Computed values

## alpha-Si3N4
DFT (PBEsol) results
calculated max. energy gap near E_F: 4.520 eV
calculated energy gap between occupied and unoccupied states: 4.520 eV
measured: optical gap = 5.6 eV (powder, diffuse reflectance edge)